SevenNet-0 (machine-learned potential) run on InGaAl2O6 (space group Cm) (remark: doubtful: it relaxed to a cell whose proportions differ from the given one's by over 8%; without LO-TO splitting) finished: highest-frequency Γ mode without LO–TO splitting = 785 cm-1
PBEsol run on LuAuAg (space group I4mm) (remark: without LO-TO splitting) finished: highest-frequency Γ mode without LO–TO splitting = 150 cm-1
PET-OMat-S (machine-learned potential) run on ordered Sn0.8Ge0.2Se (space group I4) (remark: without LO-TO splitting) finished: highest-frequency Γ mode without LO–TO splitting = 151 cm-1
PBEsol run on Zr5Ru4In (space group P4/mmm) (remark: without LO-TO splitting) finished: highest-frequency Γ mode without LO–TO splitting = 268 cm-1
PBEsol run on SrCu2GeSe4 (space group I-42m) (remark: without LO-TO splitting) finished: highest-frequency Γ mode without LO–TO splitting = 276 cm-1
MACE-MPA-0 (machine-learned potential) run on CuFe2Si (space group Fm-3m) (remark: without LO-TO splitting) finished: highest-frequency Γ mode without LO–TO splitting = 267 cm-1
MACE-MPA-0 (machine-learned potential) run on Sr2Ti3O8 (space group C2/m) (remark: without LO-TO splitting) finished: highest-frequency Γ mode without LO–TO splitting = 633 cm-1
rVV10 run on C14H16Ag2N6O8 (space group P-1) (remark: without LO-TO splitting) finished: highest-frequency Γ mode without LO–TO splitting = 3135 cm-1
PBEsol run on zirconium dodecaboride (ZrB12) (space group Fm-3m), -1.2% biaxial strain in the (111) plane (remark: without LO-TO splitting) finished: highest-frequency Γ mode without LO–TO splitting = 1144 cm-1; vs lab value: unstrained ZrB12 (Fm-3m): highest zone-centre phonon 1090 cm⁻¹ (single crystal, polarised Raman scattering)
PBEsol run on TiAgCuAl (space group F-43m) (remark: without LO-TO splitting) finished: highest-frequency Γ mode without LO–TO splitting = 258 cm-1
SevenNet-0 (machine-learned potential) run on Ti4IrAu (space group P4/mmm) (remark: without LO-TO splitting) finished: highest-frequency Γ mode without LO–TO splitting = 257 cm-1
PBEsol run on NbNi4Co (space group F-43m) (remark: without LO-TO splitting) finished: highest-frequency Γ mode without LO–TO splitting = 456 cm-1
PET-OMat-S (machine-learned potential) run on Sr4SbNBr2 (space group P21/m) (remark: without LO-TO splitting) finished: highest-frequency Γ mode without LO–TO splitting = 385 cm-1
PBEsol run on InGa4AlN6 (space group P3) (remark: without LO-TO splitting) finished: highest-frequency Γ mode without LO–TO splitting = 717 cm-1
PET-MAD-S 1.6 (machine-learned potential) run on SrPbW2S8 (space group I-4) (remark: without LO-TO splitting) finished: highest-frequency Γ mode without LO–TO splitting = 474 cm-1
MACE-MPA-0 (machine-learned potential) run on CsMg3CdSb3 (space group Pmm2) (remark: without LO-TO splitting) finished: highest-frequency Γ mode without LO–TO splitting = 242 cm-1